{"formula": "Sn3SeTe2", "sg": "P-3m1, no. 164", "xc": "PET-OMAD-S (machine-learned potential)", "volume [Å³ per atom]": 29}
{"formula": "PdCoRuSi6", "sg": "Imm2, no. 44", "xc": "SevenNet-l3i5 (machine-learned potential)", "remark": "doubtful: it relaxed to a cell whose proportions differ from the given one's by over 8%", "volume [Å³ per atom]": 14}
{"formula": "C15 Al2Sc", "case": "under 3 GPa pressure", "xc": "r²SCAN", "volume [Å³ per atom]": 17}
{"formula": "SnHgZnTe3", "sg": "Cm", "xc": "r²SCAN", "volume [Å³ per atom]": 35}
{"formula": "wurtzite cadmium monoxide", "sg": "P6_3mc, no. 186", "xc": "PBEsol", "volume [Å³ per atom]": 16, "experimental value": "CdO (Fm-3m): volume = 12.95 Å³/atom (diffraction)"}
{"formula": "A15 trimolybdenum silicide", "xc": "LAK", "volume [Å³ per atom]": 15, "experimental value": "volume = 14.61 Å³/atom (diffraction)"}
{"formula": "magnesium orthogermanate", "sg": "Fd-3m, no. 227", "case": "under biaxial strain of +2% in the (110) plane", "xc": "PBEsol", "volume [Å³ per atom]": 10, "experimental value": "unstrained Mg2GeO4 (Fd-3m): volume = 10.01 Å³/atom (diffraction)"}
{"formula": "HgHf2", "sg": "I4/mmm, no. 139", "xc": "SevenNet-l3i5 (machine-learned potential)", "volume [Å³ per atom]": 22}